Simulation summary

Crystal; Space group; System; Theory; Cell volume per atom [Å3/atom]; measured
LiAg2Al; P4/mmm; +1.5% (001) biaxial strain; DFT (PBE); 16.3; unstrained LiAg2Al (Fm-3m): volume = 15.74 Å³/atom (diffraction)
RbZn2BO3Br2; R32; -; SevenNet-0 (machine-learned potential); 24.6; -
klockmannite copper(II) selenide; P63/mmc; +2% (0001) biaxial strain; DFT (PBEsol); 20.1; unstrained CuSe (P63/mmc): volume = 19.31 Å³/atom (diffraction)
TaVSe5; Pm; external pressure of 3 GPa; PBE+D3(BJ); 22.6; -